DFT results

Calculations on NaO8Ta3 (Pmmn) (+2.4% uniaxial strain along [010], other dimensions held) with HSE06@PBE yield a theoretical bandgap energy of 5.07 eV.

With GW (G0W0@PBE), we obtain for HfO8Sn3 (P-4m2) a theoretical bandgap energy of 2.12 eV.

With PBEsol, we obtain for Ba2LaTaO6 (R-3) a theoretical bandgap energy of 3.61 eV.

Calculations on GeN8Si2Sn3 (C2) with HSE06@PBE yield a theoretical bandgap energy of 2.35 eV.

With PBE, we obtain for rhombohedral perovskite KNbO3 a theoretical bandgap energy of 2.46 eV.

With mBJ, we obtain for InN7Sc4Y2 (Cm) (-2.25% uniaxial strain along [100]) a theoretical bandgap energy of 1.37 eV.

Calculations on Hf3N8Si3 (P-6) with WC yield a theoretical bandgap energy of 2.26 eV.

Calculations on Be4Br3I5 (P1) (-0.5% biaxial strain in the (001) plane) with PBE+D3(BJ) yield a theoretical bandgap energy of 4.22 eV.

Calculations on cristobalite-type BAsO4 (I-4) with GW (G0W0@PBE) yield a theoretical bandgap energy of 7.17 eV.

With HSEsol, we obtain for an atomically thin sheet of Cu2S2Se2W (+1.6% biaxial strain in its plane) (remark: doubtful: the step to a band edge, which was taken from another method's bands, may not hold here) a theoretical bandgap energy of 2.19 eV.

Measurements on AsCu3S3 (I-43m) find a band gap of 1.0 eV (approximate). Calculations on AsCu3S3 (R3c) with PBE0 yield a theoretical bandgap energy of 2.57 eV.

Calculations on a sheet of ScCl3 with LDA+U yield a theoretical bandgap energy of 3.71 eV.

As measured, GaS (3-layer polytype, R-3m) has a band gap of 2.55 eV (film, room-temperature photoluminescence). With r²SCANh, we obtain for GaS (R-3m) a theoretical bandgap energy of 2.40 eV.

With HSE06@PBE, we obtain for Tl2InGaSe4 (I-42m) (+1.5% uniaxial strain along [001]) a theoretical bandgap energy of 1.21 eV.

Calculations on a sheet of HfSn2SSe5 (+0.5% uniaxial strain along a shortest lattice vector) with HSE06@PBE yield a theoretical bandgap energy of 1.04 eV.

With r2SCAN, we obtain for LiO6Te2 (Fd-3m) a theoretical bandgap energy of 0.00 eV.

With HSE06@PBE, we obtain for an atomically thin sheet of GeS2Sn (-1.5% uniaxial strain in its plane, at right angles to a shortest lattice vector) a theoretical bandgap energy of 1.51 eV.

Calculations on NbO5Ta (Pmm2) (+2.25% shear strain between [100] and [001]) with HSE06@PBE yield a theoretical bandgap energy of 3.94 eV.

With HSE06@PBE, we obtain for GeO8Si2Sn (Pm) a theoretical bandgap energy of 3.93 eV.

With PBE+D3(BJ), we obtain for Hf2ZrSe4Te2 (C2/m) (+1.5% biaxial strain in the (100) plane) a theoretical bandgap energy of 0.00 eV.

Calculations on Ir2NbO8W (Pm) with vdW-DF yield a theoretical bandgap energy of 0.00 eV.

With rev-vdW-DF2, we obtain for Bi2RuFeO6 (Pmm2) (+1% biaxial strain in the (100) plane) (remark: doubtful) a theoretical bandgap energy of 0.00 eV.

With LDA, we obtain for AsBGaN (P3m1) (at 1.5 GPa) a theoretical bandgap energy of 0.00 eV.

With HSE06, we obtain for MgYLuO4 (I4mm) a theoretical bandgap energy of 4.73 eV.